DFT results

rMS-RPBEl run on RhMnP [No. 189] finished: magnetic moment = 1.07 μB per atom [lab value: saturation moment per atom 1 μB (4.2 K, magnetization)]